DFT results

CdO6Sn5, sheet
functional: DFT-PBEsol
lattice constant a: 4.171 Å
cell parameter along the b axis: 10.66 Å
average nearest-neighbour interatomic distance: 2.168 Å
height difference Δz between the highest and lowest atoms: 2.368 Å

Al2CS [P3m1], -2.4% isotropic strain within the (11-20) plane
functional: DFT-PBEsol
lattice constant a: 3.385 Å
lattice constant c: 5.882 Å
density: 2.740 g/cm^3
average nearest-neighbour interatomic distance: 2.016 Å
min. Al–1NN distance: 1.891 Å
longest Al–X distance (X = first-shell neighbor): 2.007 Å

Cl6K3MnNa [R-3c], spin-paired calculation
functional: DFT (LDA)
lattice constant a: 11.33 Å
lattice constant c: 13.26 Å
density: 2.758 g/cm^3
average nearest-neighbour interatomic distance: 2.536 Å
lab value: Cl6K3MnNa (R-3c): a = 12.097, c = 13.956 Å (diffraction)

LaBiFe2O6 [R3], -0.8% biaxial strain in the (0001) plane
functional: DFT-r2SCAN
lattice constant a: 5.560 Å
lattice constant c: 13.79 Å
density: 7.497 g/cm^3
average nearest-neighbour interatomic distance: 2.042 Å
min. Bi–1NN distance: 2.333 Å
longest Bi–X distance (X = first-shell neighbor): 2.413 Å

ZrTi3O8 [C222], +0.8% biaxial strain in the (010) plane
functional: DFT-PBE
lattice constant a: 5.487 Å
cell parameter along the b axis: 9.906 Å
lattice constant c: 5.495 Å
density: 4.034 g/cm^3
average nearest-neighbour interatomic distance: 1.965 Å
min. O–1NN distance: 1.934 Å

Hf2O8TiV [P2/m]
functional: DFT-PBE
lattice constant a: 4.707 Å
cell parameter along the b axis: 3.123 Å
lattice constant c: 9.416 Å
density: 7.005 g/cm^3
average nearest-neighbour interatomic distance: 1.984 Å
β (conventional cell): 90.66 deg

Al2Ge2La [P-3m1]
functional: DFT-PBEsol
lattice constant a: 4.281 Å
lattice constant c: 6.929 Å
density: 5.105 g/cm^3
average nearest-neighbour interatomic distance: 2.662 Å
lab value: a = 4.297, c = 7.013 Å (diffraction)

CoNi3Pt2Si6 [P4mm], +1% isotropic strain within the (001) plane
functional: DFT-PBEsol
lattice constant a: 3.260 Å
lattice constant c: 14.19 Å
density: 8.736 g/cm^3
average nearest-neighbour interatomic distance: 2.321 Å
min. Si–1NN distance: 2.229 Å
longest Si–X distance (X = first-shell neighbor): 2.833 Å

Hf3N7TiZr3 [I4mm]
functional: DFT-PBE
lattice constant a: 3.207 Å
lattice constant c: 31.66 Å
density: 9.744 g/cm^3
average nearest-neighbour interatomic distance: 2.227 Å

LiMgPt4 [P-6], +3.6% isotropic strain within the (0001) plane
functional: DFT-PBEsol
lattice constant a: 4.911 Å
lattice constant c: 4.407 Å
density: 14.64 g/cm^3
average nearest-neighbour interatomic distance: 2.738 Å
min. Mg–1NN distance: 2.757 Å
longest Mg–X distance (X = first-shell neighbor): 2.835 Å

MnN [I-4m2], +0.75% biaxial strain in the (001) plane
functional: DFT-PBE
lattice constant a: 3.057 Å
lattice constant c: 4.278 Å
density: 5.727 g/cm^3
average nearest-neighbour interatomic distance: 1.866 Å
min. Mn–1NN distance: 1.866 Å
longest Mn–X distance (X = first-shell neighbor): 1.866 Å

GePbSSe [Pm]
functional: rev-vdW-DF2
lattice constant a: 4.384 Å
cell parameter along the b axis: 4.040 Å
lattice constant c: 11.36 Å
density: 6.453 g/cm^3
average nearest-neighbour interatomic distance: 2.648 Å
β (conventional cell): 90.00 deg